First-principles data

Calculations on rhombohedral Bi (space group R$\bar{3}$m) with PBE+D4 yield a V/N of 34.5 A^3/atom. As measured, Bi (R-3m) has a volume of 35.38 Å³/atom (diffraction).
With PET-MAD-S 1.6 (machine-learned potential), we obtain for orthorhombic Zr$_{2}$AlSb (space group Pmn2$_{1}$) a V/N of 21.2 A^3/atom.
Calculations on trigonal B$_{6}$N$_{3}$AsP$_{2}$ (space group P31m) with PET-OMat-S (machine-learned potential) yield a V/N of 9.1 A^3/atom.
Calculations on tetragonal NiFe (space group P4/nmm) with MACE-MPA-0 (machine-learned potential) yield a V/N of 11.5 A^3/atom. Experimentally, NiFe (P4/mmm) has a volume of 11.49 Å³/atom (diffraction).
With r2SCAN, we obtain for monoclinic NaOH (space group P2$_{1}$/m) a V/N of 10.3 A^3/atom. Measurements on it find a volume of 10.98 Å³/atom (diffraction).
With PBEsol, we obtain for Nb8Ni2SnSi (space group P422) a V/N of 16.5 A^3/atom.
With r2SCAN, we obtain for wolframite-type ScTaO$_{4}$ a V/N of 11.6 A^3/atom.
Calculations on orthorhombic MgSiN$_{2}$ with PET-OMAD-S (machine-learned potential) yield a V/N of 10.7 A^3/atom.